First-principles data

Within DFT-HSE06, In3TeS2Cl3 [Cmc2_1] is found to have a calculated energy band gap of 2.87 eV.
Within DFT-HSE06, ZnCuLuAs2 [Pnma] is found to have a calculated energy band gap of 0.36 eV.
Within DFT-r2SCAN, Be2(BO3)F [R32] is found to have a calculated energy band gap of 6.94 eV.
Within DFT-r2SCAN, Cr7LaO12 [Im-3] is found to have a calculated energy band gap of 0.05 eV.
Within DFT-HSE06, RbGeSbO5 [Pna2_1] is found to have a calculated energy band gap of 4.31 eV.
Within DFT-HSE06, MgGa2SiAs4 [I-42m] is found to have a calculated energy band gap of 1.61 eV.
Hf4Ca2Sr3O13 [Cmc2_1] was studied in DFT-HSE06, where its calculated energy band gap equals 5.95 eV.
Within DFT-HSE06, Ga2ZnSiSb4 [I-42m] is found to have a calculated energy band gap of 1.01 eV.
Within DFT-HSE06, Ge2ON2 [Amm2] is found to have a calculated energy band gap of 4.25 eV.
TaCu3Te4 [P-42m] was studied in r²SCANh, where its calculated energy band gap equals 0.99 eV.
Experiment gives Lu2O3 (Ia-3) a band gap of 5.5 eV (optical edge). C-type Lu2O3 was studied in DD-r²SCANH with spin-orbit coupling, where its calculated energy band gap equals 6.44 eV.
Zr6Y2O15 [Amm2] was studied in DFT-r2SCAN, where its calculated energy band gap equals 3.91 eV.
BaRb2GeTe4 [P2_12_12] was studied in DFT-HSE06, where its calculated energy band gap equals 1.47 eV.
Within DFT-HSE06, Ga2Pd2O7 [P2/m] is found to have a calculated energy band gap of 1.88 eV.
Within HSE06+D3, Bi2GeS4 [R-3m] is found to have a calculated energy band gap of 1.04 eV.
Within DFT-HSE06, Zn2GeTe4 [I-4] is found to have a calculated energy band gap of 0.96 eV.
Zn7O6S [R3] was studied in DFT-r2SCAN, where its calculated energy band gap equals 1.34 eV.
Within DFT-HSE06, InSbSi2Se6 [P-31c] is found to have a calculated energy band gap of 1.22 eV.
SrTeO3 [P2_1/c] was studied in DFT-HSE06, where its calculated energy band gap equals 5.09 eV.
Ba7Sr2Al6O18 [Pnnm] was studied in DFT-HSE06, where its calculated energy band gap equals 5.36 eV.
As measured, V2O5 (layered bulk V2O5, Pmmn) has an optical gap of 2.35 eV (optical measurement from earlier literature). Within r²SCAN+U+rVV10, V2O5 [C2/m] is found to have a calculated energy band gap of 2.02 eV.
Within DFT-r2SCAN, Sn4Pa [P4/mmm] is found to have a calculated energy band gap of 0.00 eV.
Within DFT-HSE06, TiGe3O8 [Cmmm] is found to have a calculated energy band gap of 3.49 eV.
ZnGa2SnAs4 [I-42m] was studied in DFT-r2SCAN, where its calculated energy band gap equals 0.55 eV.
Within evGW0, chalcopyrite BeSiN2 is found to have a calculated energy band gap of 5.89 eV.
Within DD-RSH-CAM with spin-orbit coupling, Zn4Ta2O9 [P-3c1] is found to have a calculated energy band gap of 6.07 eV.
Within DFT-HSE06, Al2PbO5 [Cmcm] is found to have a calculated energy band gap of 3.14 eV.
ZnSb2 [I-42d] was studied in DFT-HSE06, where its calculated energy band gap equals 0.82 eV.
Sn3CsAs3 [Pnma] was studied in DFT-HSE06, where its calculated energy band gap equals 1.37 eV.
CuCdBeGaTe4 [I-4] was studied in DFT-r2SCAN, where its calculated energy band gap equals 1.15 eV.
CdCs2SiSe4 [C2/c] was studied in DFT-HSE06, where its calculated energy band gap equals 2.59 eV.
Within DFT-r2SCAN, Cs5SnP3 [P21/c] is found to have a calculated energy band gap of 1.19 eV.